First-principles data

- Ni₆Au₅Mn in Pmm2: DFT (PBEsol) (remark: doubtful) formation energy per atom 0.12 eV per atom
- PbC2N2S2 in C2/c, neutral C vacancy, 28-atom cell: r2SCAN+rVV10 total spin moment m_s of the cell 2 μB, maximum atom-resolved spin moment 0.588 μB
- In6AsSb5 in C2: DFT (r2SCAN) a 6.472 angstrom, cell parameter along the b axis 19.48 angstrom, c 6.491 angstrom
- AuCo₂Sc₄ (0001) in R3̄m, 7.1 Å slab: hybrid DFT (HSE06) E_vac − E_F 2.76 eV
- SnAgPt₆ in P4/mmm: hybrid DFT (HSE06) average DOS within approximately ±0.4 eV of the Fermi level 0.682 states/eV per atom
- AlGa₂Zr in I4̄m2: MACE-MPA-0 (machine-learned potential) formation energy per atom -0.49 eV per atom
- ZrCaF₆ in Cmme, sodium substituting for calcium, sublattice concentration 1/4: hybrid DFT (HSE06) calculated widest DOS gap near the Fermi level E_F 7.896 eV, calculated E_gap (HOMO-LUMO) 0.000 eV, total spin moment m_s of the cell 1 μB, maximum atom-resolved spin moment 0.182 μB
- chalcopyrite-type ZnGeP₂: DFT (PBEsol) mean atomic volume 19.7 Å^3/atom; vs lab value: volume = 20.05 Å³/atom (diffraction)
- InZnLaMg in F4̄3m: hybrid DFT (HSE06) (remark: doubtful: the gap is so narrow that the bands may be crossed or inverted) calculated band gap E_g 0.10 eV
- Co4PtNi8 in C2/m, (100) surface, 3.9 Å film: hybrid DFT (HSE06) E_vac − E_F 3.93 eV
- GaPt₆Ti in P4/mmm: HLE17 average DOS within approximately ±0.4 eV of the Fermi level 0.524 states/eV per atom
- ZrSiTe in P4/nmm, ultrathin sheet, 1-layer-thick film: DFT (LDA) cleavage energy 0.43 J/m²
- CaAuZn2 in Cmcm: PET-MAD-S 1.6 (machine-learned potential) lowest zone-center optical phonon frequency (negative if imaginary) 54.21 cm⁻¹
- In₃RhMg₁₂ in P4/mmm: optPBE-vdW average DOS within approximately ±0.4 eV of the Fermi level 0.441 states/eV per atom
- PbSn₃Ir₄ in Imm2: DFT (r2SCAN) average DOS within approximately ±0.4 eV of the Fermi level 0.416 states/eV per atom, mixing enthalpy with respect to P63/mmc IrSn and P63/mmc IrPb 2.107 meV atom⁻¹
- Al₅RhY in P4/mmm, cadmium substituting for aluminum (12-fold site), 5% Cd-doped: DFT (r2SCAN) average DOS within approximately ±0.4 eV of the Fermi level 0.251 states/eV per atom
- Cd₅S₃Se₂ in C2: M11 calculated widest DOS gap near the Fermi level E_F 6.242 eV, calculated E_gap (HOMO-LUMO) 6.242 eV
- SiSn in I213, (110) surface, 10.1 Å film, hydrogen-capped: DFT (PBEsol) VBM depth below vacuum 4.34 eV
- CuZrLa (001) in Cmcm, 7.4 Å slab: hybrid DFT (HSE06) (remark: doubtful: it includes the strain energy of another functional's geometry) γ_surf 1.21 J/m²
- GaAl6P7 in R3, neutral Cu interstitial, 28-atom cell, from the pure elements: hybrid DFT (HSE06) (remark: doubtful: it includes the strain energy of another functional's geometry) defect formation energy 2.13 eV
- CaBa₇ in Fm3̄m, neutral barium vacancy defect (next to 10 Ba and 2 Ca), supercell of 32 atoms: HISS average DOS within approximately ±0.4 eV of the Fermi level 1.404 states/eV per atom
- Pb₅S₃Se₂ (110) in C2/m, 8.0 Å slab: hybrid DFT (HSE06) mean nearest-neighbor separation 2.738 angstrom, z_max − z_min of the slab's atomic positions 6.907 angstrom, shortest interatomic contact 2.650 angstrom
- InSn3 in P-6m2, (11-20) surface, 9.9 Å film: DFT (r2SCAN) (remark: doubtful: the k-mesh, or the interpolation on it, may be too coarse) average DOS within approximately ±0.2 eV of the Fermi level 0.453 states/eV per atom
- W₄Bi₂AgNaO₁₆ in Cm: hybrid DFT (HSE06) calculated band gap E_g 4.03 eV